Calculated properties

We ran DFT-r2SCAN on GdCuO2 (R-3m, #166) and found that its V/N is 16.0 Å³/atom.
When VMoO5 (P4/n, #85) is calculated with r2SCAN+U+rVV10, the V/N is 12.7 Å³/atom. In the lab, VMoO5 (P4/n) shows a volume of 13.30 Å³/atom (diffraction).
When Ca6MnN5 (P6_3/mcm, #193) is calculated with DFT-r2SCAN, the V/N is 17.0 Å³/atom.
We ran DFT-r2SCAN on wurtzite GaN and found that its V/N is 11.4 Å³/atom. Measurements on GaN (P63mc) find a volume of 11.52 Å³/atom (diffraction).
When NaAgMnTe2 (P3m1, #156) is calculated with r2SCAN+rVV10, the V/N is 26.9 Å³/atom.
When In2AlPS3 (Cm, #8) is calculated with r2SCAN+rVV10, the V/N is 25.0 Å³/atom.
When Mg2Cd2TeSe3 (C2, #5) is calculated with DFT-r2SCAN, the V/N is 29.1 Å³/atom.
When RuAsTe (P21/c) is calculated with DFT-r2SCAN, the V/N is 19.9 Å³/atom.
When V2MoSnH (Ama2, #40) is calculated with DFT-r2SCAN, the V/N is 12.8 Å³/atom.
When Ag2BeSnTe4 (I-42m, #121) is calculated with DFT-r2SCAN, the V/N is 30.4 Å³/atom.
We ran r2SCAN+rVV10 on K2Sr3I8 (C2/m, #12) and found that its V/N is 48.7 Å³/atom.
When TmCoGa3 (Pnma, #62) is calculated with DFT-r2SCAN, the V/N is 16.6 Å³/atom.
We ran optB86b-vdW on ScInTe3 (P3m1, #156) and found that its V/N is 33.1 Å³/atom.
When TiPdGe (Pnma, #62) is calculated with DFT-r2SCAN, the V/N is 15.5 Å³/atom. Measurements on TiPdGe (P-62m) find a volume of 15.52 Å³/atom (293 K, diffraction).
We ran r2SCAN+rVV10 on TlSe-type InTe and found that its V/N is 32.2 Å³/atom. Experimentally, InTe (Fm-3m) has a volume of 29.22 Å³/atom (diffraction).
When Hf2TaGe2 (P4/mbm, #127) is calculated with DFT-r2SCAN, the V/N is 17.9 Å³/atom.
We ran DFT-r2SCAN on Zr5CuSn3 (P63/mcm) and found that its V/N is 21.1 Å³/atom.
We ran DFT-r2SCAN on KAlO2 (Fd-3m) and found that its V/N is 15.9 Å³/atom. In the lab, KAlO2 (Pbca) shows a volume of 14.35 Å³/atom (300 K, diffraction).
We ran DFT-r2SCAN on Nb7V (I4/mmm) and found that its V/N is 17.6 Å³/atom.
When Ga2Ti7O6 (C2/m) is calculated with DFT-r2SCAN, the V/N is 11.8 Å³/atom.
We ran DFT-r2SCAN on LiAg5Au4 (Cmmm, #65) and found that its V/N is 17.0 Å³/atom.
We ran r2SCAN+rVV10 on LiHg2GaS4 (I-42m) and found that its V/N is 22.6 Å³/atom.
When La3SnI3 (I4_132, #214) is calculated with r2SCAN+rVV10, the V/N is 38.5 Å³/atom.
When TiPd2Al3 (P4/mmm, #123) is calculated with DFT-r2SCAN, the V/N is 14.9 Å³/atom.